formula & space group & system & method & remark & result & lab value \\
\hline
NiPt7Al4 & Pm & - & r2SCAN & - & formation energy -0.88 eV per atom & - \\
SrRh2SiGe & P4/nmm & (110) surface, 8.5 Å film & r²SCAN-L & - & density of states within about 0.2 eV of the Fermi level 0.499 states/eV per atom & - \\
NaLa2TaO6 & R3 & N substituting for O (site 1 of 2), 1 in 24 & SevenNet-0 (machine-learned potential) & - & substitution energy 4.63 eV & - \\
LiFeHfTiO6 & R3 & - & HSE06 & - & formation energy -2.77 eV per atom & - \\
NbRh & P2/m & Au substituting for Rh (site 2 of 2), 1 in 12 & r2SCAN & - & lattice constant a 4.882 Å; lattice constant b 2.839 Å; lattice constant c 7.018 Å; mean distance from the doped site to its 12 nearest neighbours 2.864 Å; change in volume per atom 0.742 % & - \\
CdGa2O4 (cadmium gallium oxide) & Ama2, no. 40 & F_O defect (site 1 of 3), 1 in 24 & PBEsol & - & calculated widest gap near the Fermi level 1.028 eV; calculated gap between filled and empty levels 0.000 eV & undoped CdGa2O4 (Fd-3m): band gap = 3.5 eV (powder, diffuse reflectance) \\
Sr4Mg3Ag & - & (110) film, about 11 Å thick (on the ordered crystal's own axes), with Ca for the outermost Sr & HSE06 & - & work function 2.82 eV & - \\
Sc2InGaO6 & R-3 & - & PBEsol & - & formation energy -2.63 eV per atom & - \\
NiAuSn4(001) surface & P2_1/c, no. 14 & 13.2 Å film & r2SCAN & - & mean distance to the nearest neighbour 2.622 Å; distance between the film's outermost nuclei 10.87 Å; shortest distance between two atoms 2.502 Å & - \\
ZrCuSn & P31m, no. 157 & - & HSE03 & - & density of states within about 0.4 eV of the Fermi level 0.371 states/eV per atom & - \\
Ti2VMoC4 & R3m & (11-20) surface, 6.0 Å film & HSE06 & - & density of states within about 0.2 eV of the Fermi level 0.285 states/eV per atom & - \\
Y5Zn2Bi & I4/mcm, no. 140 & Li_Zn defect, 1 in 8 & BEEF-vdW & doubtful: it includes the strain energy of another functional's geometry & substitution energy 1.22 eV & - \\